Cu2 Ni1 O5 Si1 [No. 12] by r²SCAN+rVV10 (remark: doubtful: it includes the strain energy of another functional's geometry) → formation energy -1.59 eV per atom
C2 O6 Ti1 [No. 14], Bi incorporated on the Ti sublattice, 1 out of 4 by r²SCAN+rVV10 → net μ_spin per cell 1 μ_B, maximum site-projected spin moment 0.106 μ_B
BaGa2Al4 [Cmmm], (100) surface, 9.0 Å film by GGA-PBEsol → surface energy σ 0.83 J m⁻²
zircon-type ScVO4 [No. 141], Y incorporated on the Sc sublattice, 1 out of 6 by HSE → calculated width of the largest electronic gap close to E_F 4.207 eV, calculated ε(lowest unoccupied) − ε(highest occupied) 4.207 eV [expt.: undoped ScVO4 (I41/amd): optical gap = 3.49 eV (77 K, lowest band of the luminescence excitation spectrum)]
Ag1 Al2 Li1 Se4 [No. 82], Cd incorporated on the Ag sublattice, 1 out of 4 by r²SCAN+D4 → calculated width of the largest electronic gap close to E_F 2.302 eV, calculated ε(lowest unoccupied) − ε(highest occupied) 0.000 eV
Al2 Pd3 Zn2 [No. 166], (0001) facet, 20.4 Å thick film by MACE-MPA-0 (machine-learned potential) → surface energy σ 1.00 J m⁻²
β-HgS [No. 216], N incorporated on the S sublattice, 1 out of 16 by HSE → calculated width of the largest electronic gap close to E_F 0.254 eV, calculated ε(lowest unoccupied) − ε(highest occupied) 0.000 eV [expt.: HgS (F-43m): optical gap = 0.54 eV (film, absorption edge from transmission and reflection)]
Cu1 Se2 [No. 194], (10-10) facet, 9.8 Å thick film by MACE-MPA-0 (machine-learned potential) → surface energy σ 0.13 J m⁻²
Li3 O4 U1 [No. 139], (100) facet, 11.1 Å thick film by PBEsol+U → maximum site-projected spin moment 0.832 μ_B
NiAs-type CoS by MS-PBEl → calculated band gap 0.00 eV
Nb7 Pt1 [No. 166] by GGA-PBEsol → N(E) within ~0.4 eV of E_F 0.804 states/eV per atom
TaIr8Al27 [Cm], close pair by HSE (remark: doubtful: it includes the strain energy of another functional's geometry) → energy change ΔE on forming the pair from isolated defects 0.044 eV
In6 Ni1 [No. 123], Pb incorporated on the In sublattice (site 3 of 3), 1 out of 24 by HSE (remark: doubtful: the cells may differ in a second way, such as a distortion that only some of them made, so their differences needn't come from the stated change) → substitution energy 0.21 eV
Nb2CP MAX phase by MACE-MPA-0 (machine-learned potential) → average volume per atom 13.7 A^3/atom
Cd4Zn4S5Te3 [P3m1], neutral Te vacancy (next to 4 Zn), 48-atom cell, from the pure elements by MACE-MPA-0 (machine-learned potential) → energy of formation 3.34 eV
B6 Fe1 Ni5 [No. 38], neutral B vacancy (site 2 of 4), 36-atom supercell by PBEsol+DMFT → maximum PM-phase persistent d-shell moment 0.792 μ_B, largest instantaneous d-shell magnetic moment 1.849 μ_B
Fe2 Mn5 Ni3 [No. 123], (110) facet, 6.0 Å thick film by r²SCAN → magnetization M 2.74 μB/atom
Fe2Pd8Ag [C2/m], (100) surface, 6.6 Å film by r²SCAN (remark: doubtful: the result may have an error that comes from the set-up or the analysis) → maximum site-projected spin moment 3.625 μ_B
Ag1 O4 S1 [No. 2], neutral O self-interstitial, 36-atom supercell by LDA → N(E) within ~0.4 eV of E_F 0.304 states/eV per atom
K2NiF4-type Ca2SiO4, Au incorporated on the Ca sublattice, 1 out of 10 by vdW-DF-C09 → net μ_spin per cell 0.999 μ_B, maximum site-projected spin moment 0.366 μ_B
CuInCrS4 [Imma] by GGA-PBEsol → N(E) within ~0.4 eV of E_F 0.560 states/eV per atom, spin polarization near the Fermi level 52.19 %, maximum site-projected spin moment 2.450 μ_B
lithium niobate-type ZnGeO3, As incorporated on the Ge sublattice, 1 out of 8 by AM05 → net μ_spin per cell 0.904 μ_B, maximum site-projected spin moment 0.205 μ_B
N2 S1 Ti2 [No. 36] by LMBJ (remark: doubtful) → m_h* (harmonic average over directions) 1.598 m₀
Au1 Fe1 La3 [No. 12], (010) facet, 7.7 Å thick film by HISS → calculated band gap 0.00 eV
Be1 Se2 Zn1 [No. 115], neutral Be-on-Zn antisite, 32-atom supercell by r²SCAN → average outward movement of the atoms coordinating the defect site -0.154 angstrom, maximum atomic displacement in the host lattice 0.154 angstrom
Fe2P2O7 [C2/m] by HLE16 → magnetization M 0.73 μB/atom
Hf2 Pt1 Se4 Te2, I incorporated on the Te sublattice (next to 2 Hf and 1 Pt) in a sheet, 1 out of 10 by r²SCAN+D3(BJ) → calculated width of the largest electronic gap close to E_F 0.454 eV, calculated ε(lowest unoccupied) − ε(highest occupied) 0.000 eV
CdCl2-type NiO2 by r²SCAN+D3(BJ) (remark: doubtful) → m_h* (harmonic average over directions) 3.571 m₀
CaZnO2 [P3121] by r²SCAN → lattice parameter a 5.466 angstrom, cell length c 6.373 angstrom
IrPt [R-3m], (10-11) surface, 4.7 Å film by GGA-PBEsol → N(E) within ~0.2 eV of E_F 1.439 states/eV per atom
Ba2 Sb2 Sr1 [No. 164], Sn incorporated on the Sb sublattice, 1 out of 12 by r²SCAN → substitution energy 1.82 eV
NbIr [P4/mmm], W substituting for Nb, 12.5% W by r²SCAN → lattice parameter a 2.861 angstrom, cell length c 3.852 angstrom, mean dopant-site bond length (CN = 12) 2.781 angstrom, ΔV/V (per-atom volumes) -0.513 %